Computed values

Task: estimate the DFT (r2SCAN) result for the (100) surface of TiGeSi (space group Fdd2) (6.2 Å film).
Answer: electronic density of states near the Fermi level (within about 0.2 eV) 0.672 states/eV per atom

Q: What does DFT (r2SCAN) give for the (0 1 0) surface plane of orthorhombic gold sesquioxide (space group Fdd2, no. 43) (slab thickness = 6.4 Å)?
A: The EA is 6.4 eV.

Task: estimate the DFT (PBEsol) result for MoWIr2O8 (space group P-1).
Answer: electronic density of states near the Fermi level (within about 0.4 eV) 0.417 states/eV per atom, spin polarisation near the Fermi level 21.94 % and formation energy referenced to the P21/c phases of WIrO4 and MoIrO4 -8.260 meV/atom

Q: What does DFT (LDA) give for the (11-20) surface plane of rhombohedral IrRuSi4 (space group R-3m, no. 166) (slab thickness = 5.7 Å)?
A: The work function is 4.9 eV.

Q: What does DFT (PBEsol) give for F substituting for O (site 3 of 4) in SrCaIr3O8 (space group R3m) (1 in 16)?
A: The ΔE_sub is -0.4 eV.

Task: estimate the DFT (PBEsol) result for the (1 0 0) surface plane of orthorhombic MoHfSi (space group Pnma, no. 62) (slab thickness = 10.4 Å).
Answer: average nearest-neighbor distance ⟨d_NN⟩ 2.549 Å, separation of the film's two opposite outermost atomic planes 9.227 Å and minimum nearest-neighbour distance 2.401 Å

Task: estimate the DFT (PBE) result for a (11-20)-oriented film of lanthanum lutetium oxide (~8 Å thick, indexed on the ordered crystal's axes, outermost La replaced by Al).
Answer: EA 3.0 eV

Q: What does DFT (LDA) give for a sheet of Bi2Sb2SeTe5 (space group Cm) (1 layer)?
A: The cleaving energy is 0.4 J/m2.

Task: estimate the DFT (PBEsol) result for tetragonal Mo3W4 (space group I4/mmm, no. 139).
Answer: electronic density of states near the Fermi level (within about 0.4 eV) 0.553 states/eV per atom

Q: What does PBE+D3(BJ) give for rhombohedral Sb2Se2Te (space group R3m, no. 160)?
A: The cell length a is 4.108 Å, the lattice parameter c is 28.58 Å, the density is 6.310 g cm⁻³, the average nearest-neighbor distance ⟨d_NN⟩ is 2.909 Å and the mean interlayer d-spacing is 9.527 Å.
Experimentally, it has a = 4.112, c = 29.495 Å (diffraction).

Task: estimate the PBE+D3(BJ) result for a neutral vacancy on the nitrogen sublattice (V_N) (site 3 of 6) in trigonal Al2GaN3 (space group P3m1, no. 156) (vs. pure elements, 48 atoms/cell) (remark: doubtful: it includes the strain energy of another functional's geometry).
Answer: E_form 5.5 eV

Task: estimate the SevenNet-l3i5 (machine-learned potential) result for substitutional tungsten on the tantalum site (W_Ta) in monoclinic Nb2TaC3 (space group P2/m, no. 10) (site fraction 1/4).
Answer: ΔE_sub 1.6 eV

Q: What does hybrid DFT (HSE06) give for a 2D sheet of rhombohedral GeBi2Te4 (space group R-3m, no. 166) (number of layers: 1)?
A: The IP is 5.5 eV.

Q: What does DFT (PBEsol) give for a (111)-oriented film of ScMg3 (thickness ≈ 8 Å)?
A: The cell length a is 6.336 Å, the average nearest-neighbor distance ⟨d_NN⟩ is 3.134 Å and the vertical distance between the top and bottom atoms is 5.146 Å.

Task: estimate the hybrid DFT (HSE06) result for a sheet of SnBiSbSe4 (space group R3m) (1 layer).
Answer: calculated lowest direct band-gap energy E_dir 1.117 eV

Q: What does DFT (PBE) give for the (1 0 1) surface plane of tetragonal argentic oxide (space group P4_2/mmc, no. 131) (slab thickness = 11.1 Å) (remark: doubtful: it includes the strain energy of another functional's geometry)?
A: The surface energy is 0.4 J/m2.